Simulation summary

ordered MgS0.25Te0.75 [R3m] by DD-r²SCANH+SOC → calculated band gap 3.17 eV
LiAlSe2 [I-42d] by CAM-B3LYP → calculated band gap 6.81 eV [experiment: LiAlSe2 (Pna21): band gap = 3.6 eV (powder, optical band gap)]
ordered Sn0.3Si0.7 [I-4m2], -1% biaxial strain in the (001) plane by HSE12s → density of states within about 0.2 eV of the Fermi level 0.079 states/eV per atom, energy relative to the unstrained cell 2.176 meV/atom, mean in-plane stress, positive in tension -1.469 GPa
Ti3CuAl2 [Pm] by LDA → density of states within about 0.2 eV of the Fermi level 0.712 states/eV per atom